Simulation summary

compound & symmetry & system & functional & remark & result & measured \\
\hline
alpha-zinc pyrovanadate & - & - & DFT-r2SCAN & - & volume 13.2 Å³ per atom & Zn2V2O7 (C2/m): volume 12.71 Å³/atom (diffraction) \\
Y$_{11}$ThTa$_3$TcO$_{28}$ & #3 & - & DFT-HSE06 & - & calculated band gap 3.70 eV & - \\
Ba$_2$Al$_2$Si$_2$O$_8$Te & #148 & - & DFT-r2SCAN & - & density 3.74 g/cm³; energy above competing phases 19 meV/atom; cohesive energy 6.14 eV/atom & - \\
In$_3$GaN$_4$ & #121 & - & DD-RSH-CAM with spin-orbit coupling & - & calculated band gap 0.82 eV & - \\
(01$\bar{1}$) In$_2$Ga$_{13}$SbO$_{24}$ surface & #1 & - & DFT-r2SCAN & - & surface energy 0.69 J/m² & - \\
K7NaSn8O12 & R32 & (0001) surface & DFT-r2SCAN & - & surface energy 0.27 J/m² & - \\
(221) LiPdAl$_2$ surface & #225 & - & DFT-r2SCAN & - & work function 3.82 eV & - \\
Mg$_2$P$_2$Se$_6$ & #148 & - & DFT-HSE06 & - & net magnetic moment 0.00 μB per atom & - \\
Zr$_{35}$TaReAl$_{17}$C$_{18}$ & #156 & - & DFT-r2SCAN & the magnetic order is undecided & largest atomic moment 0.16 μB; size of the spin polarisation at Fermi level 1 % & - \\
(001) scandium(III) telluride surface & #70 & - & the study of adsorption in HSE06 (starting from r²SCAN's structures) & - & adsorption energy of CO by HSE06 -0.55 eV & - \\
Pb$_5$O$_8$ & #12 & - & DFT-HSE06 & - & calculated band gap 2.16 eV & - \\
PbZn$_2$(PO$_4$)$_2$ & #14 & - & DFT-r2SCAN & - & bulk modulus 57 GPa & - \\
HgZnTe2 & I-42d & - & DD-RSH-CAM with spin-orbit coupling & - & calculated excess of the least direct gap over the band gap by DD-RSH-CAM 0.00 eV & - \\
Na2Li9MgGeV11O36 & P1 & - & DFT-r2SCAN & - & density 2.94 g/cm³; energy above competing phases 24 meV/atom; cohesive energy 5.40 eV/atom & - \\
LaYSiPoO4 & Pbcm & - & DFT-r2SCAN & - & net magnetic moment 0.00 μB per atom & - \\
LaAl$_3$SiC$_4$ & #12 & - & revTPSS & - & density 4.42 g/cm³ & - \\
Zn$_5$O$_4$F$_2$ & #58 & - & DFT-r2SCAN & - & volume 11.5 Å³ per atom & - \\
Ba$_3$Zr$_3$O$_8$ & #123 & - & DFT-r2SCAN & - & formation energy -3.36 eV per atom & - \\
sapphire (aluminum oxide) & - & - & DFT-r2SCAN & - & bulk modulus 256 GPa & bulk modulus 251 GPa (corundum) \\
(0001) Cs$_2$Ti$_3$Bi$_4$Se surface & #166 & - & r²SCAN+rVV10 & - & work function 1.43 eV & - \\
Ca4Pt3TiO12 & R-3 & ion: Cu, by: interstitial, directions: 1 & r²SCAN (on a learned potential's structures, which DFT didn't relax again where its forces were small, with any size correction from that potential's own relaxations) & here with no correction for the supercell's size & migration barrier for interstitial Cu along the easiest path 1.86 eV & - \\
Ba2Mg17 & R-3m & - & DFT-r2SCAN & - & energy of the cheapest swap of two unlike atoms 1.45 eV & - \\
BaScO$_3$ & #221 & - & DFT-r2SCAN & - & net magnetic moment 0.20 μB per atom & - \\
K$_3$Pd$_8$Hg & #8 & - & DFT-r2SCAN & with spin-orbit coupling & energy above competing phases 51 meV/atom & - \\